Calculated properties

| Compound | Symmetry | Case | Method | Volume [Å³ per atom] | observed |
|---|---|---|---|---|---|
| Pd4PtGe | #187 | - | PBEsol | 14.8 | - |
| Pd2Co7Sn3 | #156 | - | PBEsol | 13.4 | - |
| TaSi4C3Ge2 | #156 | under an applied pressure of 2 GPa | rVV10 | 14.4 | - |
| ordered PtSi0.5Ge0.5 | #26 | -0.5% isotropic strain within the (001) plane | PET-OMat-S (machine-learned potential) | 16.0 | - |
| Pb2Si3 | #8 | - | PBEsol | 27.1 | - |
| Ge2SSe | Pmn21 | - | rev-vdW-DF2 | 22.2 | - |
| Ta2Nb2VN5 | #12 | under an applied pressure of 6 GPa | PBE | 10.4 | - |
| Y2Sc5AlN8 | #21 | - | PET-OMat-S (machine-learned potential) | 12.1 | - |
| Ge7Si5 | #8 | - | Tersoff (force field) | 21.5 | - |
| cubic InN | - | uniaxial strain ∥ [111]: -1% | LDA | 15.2 | unstrained InN (P63mc): volume = 15.39 Å³/atom (diffraction) |
| ordered SnS0.75Se0.25 | #65 | - | MACE-MPA-0 (machine-learned potential) | 25.8 | - |
| argutite (GeO2) | - | uniaxial strain ∥ [001]: +1% | rigid-ion Morse (force field) | 9.4 | unstrained GeO2 (P42/mnm): volume = 9.21 Å³/atom (diffraction) |
| zinc-blende AlP | F-43m | - | PBE+D3(BJ) | 20.3 | - |
| SnGeSi4N8 | #6 | +0.5% isotropic strain within the (001) plane | PBE | 12.0 | - |
| gamma-Li3PO4 | - | -3% isotropic strain within the (001) plane | PBEsol | 9.5 | unstrained Li3PO4 (Pnma): volume = 9.93 Å³/atom (diffraction) |
| ordered W0.125Mo0.875N | #10 | uniaxial strain ∥ [100]: +3% | MACE-MPA-0 (machine-learned potential) | 10.1 | - |
| MgCdZn2O4 | P3m1 | - | PBE | 13.4 | - |
| TlCu4Se3 | #123 | uniaxial strain ∥ [001]: -1% | PET-OMAD-S (machine-learned potential) | 18.5 | - |
| ordered Hf0.5Ti0.5O2 | #125 | Pban symmetry before relaxation | PBEsol | 10.3 | - |
| Mn6Pt5Cu | #47 | - | PBE | 14.8 | - |
| BaCaHfZrO6 | #47 | under an applied pressure of 9 GPa | PBEsol | 13.4 | - |
| TiTaAl4 | #38 | -2% isotropic strain within the (010) plane | PBE | 15.6 | - |
| AcH2 | #225 | uniaxial strain ∥ [111]: -1.5% | LDA+SOC | 16.1 | - |
| LaRu3GeSi | P6/mmm | - | SevenNet-l3i5 (machine-learned potential) | 17.4 | - |